CrCl3 (space group C2/m) by revPBE (remark: it relaxed far from the starting structure) => a 6.158 Å, unit-cell parameter b 10.666 Å, c-axis length 8.199 Å, crystallographic angle β 104.36 deg; vs measured: a = 5.967, b = 10.332, c = 6.131 Å (single crystal, 293 K, single-crystal X-ray diffraction, on the paper's own axes)
cubic Sc$_2$O$_3$ by BEEF-vdW => a 9.925 Å; vs measured: a = 9.845 Å (cubic)
BaZnF4 (space group Cmc21) by PBE+D3 => static dielectric constant κ 13.5
perovskite NdGaO$_3$ by HSE06+D3 => V/N 11.3 Å^3/atom; vs measured: volume 11.44 Å³/atom (diffraction)
MnP-type PdGe (space group Pnma) by revTPSS => V/N 15.8 Å^3/atom; vs measured: volume 15.75 Å³/atom (diffraction)
tetragonal FeTe (space group P4/nmm, #129) by HSE06+D3 (remark: D3 may have made this false; in its own antiferromagnetic order) => net spin moment 0.00 μ_B/atom
pyrite-type PtSb$_2$ by SCAN => B$_0$ 124 GPa
rock salt MnO by r2SCAN+rVV10 (remark: without LO-TO splitting) => highest Γ-point phonon frequency 245 1/cm; vs measured: highest zone-centre phonon 292 cm⁻¹ (antiferromagnetic, rhombohedrally distorted rocksalt, single crystal, 5 K, far-infrared reflectivity)
LuFe2O4 (space group R-3m) by HSE06+D3 (remark: D3 may have made this false) => E$_f$ -2.43 eV atom⁻¹
Heusler Ni2NbGa (space group Fm-3m) by PET-OMATPES (a learned potential that was trained on r2SCAN), at its own relaxed structure and not DFT's => V/N 13.2 Å^3/atom
alpha-quartz GeO2 (space group P3121) by r2SCAN0 => E$_f$ -1.80 eV atom⁻¹; vs measured: formation enthalpy -550 kJ/mol (298 K, thermochemical tables)
β-LiGaO$_2$ by PBE+D3 => static dielectric constant κ 7.0; vs measured: static permittivity 8.5 (for longitudinal-wave transducer element)